Formula  Space group  System  Theory  Remark  Result  experiment
monoclinic Mo2S3Se  Pm, #6  2D sheet, 1 layer  LDA+SOC  doubtful  E_vac − E_VBM 5.75 eV  -
tetragonal AlInSb2  P-4m2, #115  neutral point defect In(Al), 32-atom cell, from the pure elements  PBEsol  doubtful  defect formation energy 0.07 eV  -
corundum-type In2O3  -  -  PBEsol+D3  -  average volume per atom 12.9 Å³ per atom  volume 12.61 Å³/atom (diffraction)
Hf6O  P-31c  neutral H interstitial, 42-atom cell  r2SCAN  -  displacement d_max of the most displaced host atom 0.027 angstrom  -